formula  space group  system  method  remark  result  lab value
VPt3  Pm-3m  -  DFT-PBE  -  formation energy -0.45 eV/atom  VPt3 (I4/mmm): formation enthalpy = -110 kJ/mol (direct synthesis calorimetry at 1473 K)
ordered W0.5Mo0.5N  Pnnm  ε_biax = -1.6% in the (001) plane  DFT-PBE  -  longest distance from Mo to its first shell of neighbours 2.177 Å; strain normal to the (001) plane 1.335 %  -
RuCoSi4  R-3m  under 12 GPa  DFT-PBE  -  volume 13.1 Å³/atom  -
HfSSe  -  sheet  DFT-PBEsol  -  electron affinity 5.09 eV  -
SnPt3S4  Pmmm  -  PET-OMAD-S (machine-learned potential)  -  lowest optical phonon at the zone centre (negative if imaginary) -48.34 cm⁻¹  -
BiTaSe4  P-6m2  ε_biax = -3% in the (0001) plane  PBE+D3(BJ)  -  calculated band gap 0.00 eV  -
6H-SiC  -  -  GW (G₀W₀@PBEsol)  -  calculated band gap 2.87 eV  band gap = 3.0 eV (6H, 300 K)
hexagonal Na3Sb  P63/mmc  +1.6% biaxial strain in the (0001) plane  DFT-PBEsol  -  energy relative to the unstrained cell 2.511 meV/atom; mean in-plane stress, positive in tension 0.884 GPa  -
WAsBr  -  sheet, both in-plane lattice constants changed by +2%  rev-vdW-DF2  doubtful  ionization energy 5.77 eV  -
Sn3GeO4  Cm  -  rev-vdW-DF2  -  volume 17.3 Å³/atom  -
InGaScAlO6  R3  uniaxially strained by +1.5% along [0001]  MACE-MPA-0 (machine-learned potential)  -  volume 11.0 Å³/atom  -
TiO2(B)  C2/m  -  DFT-PBE  -  mean electron effective mass 1.99 m_e  TiO2 (anatase, I41/amd): electron mass = 1 m_e (smallest effective mass, slightly oxygen-deficient)
erniggliite (Tl2As2SnS6)  -  uniaxially strained by +1.5% along [0001]  DFT-PBE  -  lattice constant a 6.756 Å; lattice constant c 7.606 Å; density 4.803 g/cm³; mean distance to the nearest neighbour 2.479 Å; shortest distance from Tl to its first shell of neighbours 3.208 Å; longest distance from Tl to its first shell of neighbours 3.658 Å  unstrained Tl2As2SnS6 (P-3): a = 6.706 Å (single crystal, 293 K, single-crystal X-ray diffraction); unstrained Tl2As2SnS6 (erniggliite, P-3): density = 5.24 g/cm³ (X-ray density)
TaWC2  Imm2  -  SevenNet-0 (machine-learned potential)  -  volume 11.1 Å³/atom  -
Y2Sc3N5  R-3m  -  MACE-MPA-0 (machine-learned potential)  -  formation energy -1.83 eV/atom  -
Ga2AlPAs2  Cm  -  DFT-PBEsol  -  calculated smallest direct gap 1.258 eV  -